We ran r2SCAN on scheelite-type CaMoO4 (I41/a) and found that its a-axis lattice constant is 5.236 angstrom, its c is 11.39 angstrom, its D_calc is 4.253 g cm⁻³, its mean distance to the closest neighbouring atom is 1.891 angstrom and its average distance from Mo to its 4 nearest neighbors is 1.780 angstrom. Measurements on it find a = 5.226, c = 11.43 Å (scheelite, 298 K, X-ray diffraction) and a density of 4.256 g/cm³ (powellite (scheelite type), 298 K, X-ray density, X-ray diffraction).
When Sc2MnAuC (P4/mmm) (under 4 GPa) is calculated with AM05 (remark: not the ground state), the net magnetic moment μ is 0.42 μB per atom.
We ran MACE-MPA-0 (machine-learned potential) on HfTaNbRu3 (P4mm) and found that its lowest zone-centre optic mode frequency (negative when imaginary) is 50.20 1/cm.
When Zr2FeAl3 (R-3m) is calculated with PBEsol, the a-axis lattice constant is 5.234 angstrom, the c is 12.45 angstrom, the D_calc is 5.386 g cm⁻³, the mean distance to the closest neighbouring atom is 2.702 angstrom and the average distance from Zr to its 16 nearest neighbors is 3.073 angstrom.
When CuZrGe (I4/mmm) is calculated with PET-OMat-S (machine-learned potential), the c44 is 59.28 GPa, the VRH Poisson's ratio is 0.263, the longitudinal wave speed c_L in a polycrystal is 5.394 km s⁻¹, the transverse sound velocity v_t of the polycrystalline aggregate is 3.058 km s⁻¹ and the Debye temperature derived from elastic moduli is 397.1 K.
We ran r2SCAN on LuTaN2O (Pmc21) and found that its electron effective mass is 0.66 m0.
We ran r2SCAN on Pb4CaTe5 (I4/mmm) (remark: without LO-TO splitting) and found that its highest phonon wavenumber at q = 0 (without LO–TO splitting) is 163 1/cm.
When TaRuFe4 (F-43m) is calculated with r2SCAN, the D(E) averaged from about 0.2 eV below to about 0.2 eV above E_F is 0.802 states/eV per atom, the spin polarization near E_F is -37.81 % and the maximum site-projected spin moment is 2.699 Bohr magnetons.
We ran PBEsol on TaTiB4 (Pmmm) (SL with (m, n) = (1, 1)) and found that its ρ(300 K) is 5.1 uOhm cm.
We ran r2SCAN on BiTeF (P6_3mc) ((0001) biaxial strain, ε_∥ = +2%, ε_⊥ = 0) and found that its elastic strain energy is 6.741 meV/atom and its average in-plane normal stress (+ tensile, − compressive) is 1.856 GPa.
We ran PET-OMAD-S (machine-learned potential) on MgTi5 (P-6m2) (under 15 GPa) and found that its atomic volume is 15.3 Å^3/atom.
We ran r2SCAN+D3(BJ)-ATM on PtRhCu10 (C2/m) and found that its D(E) averaged from about 0.4 eV below to about 0.4 eV above E_F is 0.403 states/eV per atom.
We ran HSE06 on TiRu2 (Cmcm) (remark: doubtful: it includes the strain energy of another functional's geometry) and found that its E_form is -0.27 eV/atom.
When Mn2CoGe (F-43m) ([001] axis strained uniaxially by +1.5%) is calculated with r2SCAN, the net magnetic moment μ is 2.23 μB per atom. Experimentally, unstrained Mn2CoGe (F-43m) has a saturation moment per atom of 0.7475 μB (polycrystal, 5 K, SQUID).
When FeC2N2Se2 (C2/m) is calculated with rVV10 (remark: not the ground state), the atomic volume is 18.4 Å^3/atom.
When Hg5S3SeTe (R3m) is calculated with r2SCAN+D3(BJ)-ATM, the computed electronic band gap is 0.00 eV.
We ran SG4 on Rb2KTeH (P4/mmm) and found that its Debye temperature derived from elastic moduli is 183.2 K.
We ran HSE06 on BaPt4Cd (F-43m) ((001) in-plane biaxial strain of -2%) and found that its lowest zone-centre optic mode frequency (negative when imaginary) is 62.49 1/cm.
When Zr3InB4 (Pmmm) is calculated with r2SCAN+SOC, the D(E) averaged from about 0.2 eV below to about 0.2 eV above E_F is 0.305 states/eV per atom.
We ran HSE06+D3 on HfZrS2Se2 (Cm) ([010] axis strained uniaxially by +2%) and found that its atomic volume is 24.7 Å^3/atom.
We ran MACE-MPA-0 (machine-learned potential) on Ruddlesden-Popper Ba4Pb3O10 and found that its E_form is -1.95 eV/atom.
We ran HSE06 on SnGeSi (P3m1) ((0001) biaxial strain, ε_∥ = +2%, ε_⊥ = 0) and found that its elastic strain energy is 10.07 meV/atom and its average in-plane normal stress (+ tensile, − compressive) is 2.986 GPa.
We ran HSE06+D3 on NiO2 (R-3m) and found that its a-axis lattice constant is 2.761 angstrom, its c is 13.72 angstrom, its D_calc is 4.985 g cm⁻³ and its mean distance to the closest neighbouring atom is 1.846 angstrom.
We ran AM05 on Rb2NaCaF6 (Fm-3m) (at 12 GPa) and found that its lowest zone-centre optic mode frequency (negative when imaginary) is -85.53 1/cm.
When NaScAs2O7 (C2) is calculated with WC, the atomic volume is 13.2 Å^3/atom.
We ran PBEsol on CaTlSbCl6 (P312) and found that its atomic volume is 31.7 Å^3/atom.
We ran LDA on NaTaOCl4 (C2) and found that its E_form is -1.99 eV/atom.
We ran optB88-vdW on 6H-SiC (P63mc) (at 5 GPa) and found that its computed min. direct gap is 3.273 eV. Measurements on SiC (3C, F-43m) at ambient pressure find a smallest direct gap of 5.8 eV (X5v-X1c critical point transition, assigned with band calculation, reflectivity).
We ran MS0 on Hf3S3Se2Te (P3m1) ((0001) in-plane biaxial strain of +1.5%) (remark: doubtful: the smearing may have much effect on the result) and found that its computed electronic band gap is 0.00 eV.
When Pb2CdSnTe4 (P4mm) ((110) in-plane biaxial strain of -2.4%) is calculated with WC, the D(E) averaged from about 0.2 eV below to about 0.2 eV above E_F is 0.119 states/eV per atom.
When Fr2Mn2BrCl5 (Amm2) is calculated with r2SCAN (remark: not the ground state), the maximum site-projected spin moment is 4.555 Bohr magnetons.
We ran r2SCAN+D3(BJ) on ZnSc2SnN4 (I-4) and found that its electron effective mass is 0.52 m0.